First-principles data

Compound, Symmetry, Case, Theory, Result, experiment
Tl3IO6, R3, -, DFT-r2SCAN, net moment 0.00 μB/atom, -
rhombohedral LAO, -, "temperature: 300, grain: 20", DFT-HSE06, lattice thermal conductivity in its best direction at 300 K by the Boltzmann equation in HSE06 10.56 W/(m K); mean lattice thermal conductivity with one isotope of each element at 300 K by the Boltzmann equation in HSE06 9.00 W/(m K); share of the heat-carrying phonons' scattering that is by four-phonon collisions at 300 K by the Boltzmann equation in HSE06 11.0 %; free path beyond which half of the heat is carried at 300 K by the Boltzmann equation in HSE06 3.9 nm; lattice thermal conductivity along a at 300 K by the Boltzmann equation in HSE06 8.21 W/(m K); lattice thermal conductivity along b at 300 K by the Boltzmann equation in HSE06 8.21 W/(m K), "thermal conductivity 11.5 W/(m K) (295 K, dc heated bar)"
Ga3Co4Ta, I4/mmm, -, DFT-r2SCAN, largest atomic moment 0.84 μB; magnetisation 0.32 T; size of the spin polarisation at Fermi level 11 %; lead of parallel spins over the best other order 8 meV per magnetic atom, -
PdCa6Si2, P-62m, -, r2SCAN+rVV10, volume 27.2 Å³/atom, -
CoNiSi4, I41/amd, -, DFT-r2SCAN, rise of the highest Raman-active line for 1% of linear compression 24.3 cm⁻¹, -
vanadium aluminum carbide MAX phase, -, spin-orbit: if heavy, DFT-r2SCAN, "phonon-limited resistivity at 300 K along the best direction 13.79 μΩ cm; ratio of the highest to the lowest resistivity by direction 4.44; phonon-limited resistivity at 77 K by Ziman's formula in r2SCAN, with any correction for spin-orbit coupling 1.08 μΩ cm; rise of the phonon-limited resistivity with temperature at 300 K in r2SCAN, with any correction for spin-orbit coupling 0.458 % per K; Drude lifetime of the electrons at 300 K in r2SCAN, with any correction for spin-orbit coupling 15.6 fs; plasma energy in r2SCAN, with any correction for spin-orbit coupling 4.11 eV", -
(1-10)-oriented Ca4Al2Ge2O12 surface, P1, -, r2SCAN+rVV10, surface energy 1.33 J/m2, -
SiSe (silicon monoselenide), P63mc, (0001) surface, DFT-r2SCAN, surface energy 0.02 J/m2, -